tetragonal Ga₂InP₃ (space group I-4m2, No. 119), -1.2% uniaxial strain along [100] by PBEsol (remark: without LO-TO splitting) -> top zone-centre optical mode 360 cm⁻¹
layered NbLiO₂, -3.6% uniaxial strain along [0001] by CHGNet 0.3.0 (machine-learned potential) -> energy difference ΔE with respect to the unstrained lattice 4.329 meV per atom, tension-positive uniaxial stress -4.198 GPa
monoclinic ordered Sn₀.₆₂₅Ge₀.₃₇₅O (space group Cm, No. 8), at 1 GPa by r²SCAN+rVV10 -> mean atomic volume 15.9 Å3/atom
GaB2P3 (space group P3m1) by PBEsol -> mean atomic volume 14.1 Å3/atom
rhombohedral In₅PAs₂Sb₂ (space group R3m, No. 160) by PBEsol -> formation energy -0.12 eV per atom
orthorhombic SnCo₂Lu₆ (space group Immm, No. 71) by PBE -> formation energy -0.38 eV per atom
MgTe (space group Fm-3m), -1% uniaxial strain along [111] by PBE+D3(BJ) -> mean atomic volume 25.2 Å3/atom [experiment: unstrained MgTe (P63mc): volume = 33.00 Å³/atom (diffraction)]
orthorhombic MnAgO₂ (space group Cmcm, No. 63), +1% biaxial strain in the (001) plane by PBEsol -> net magnetization 0.99 Bohr magnetons per atom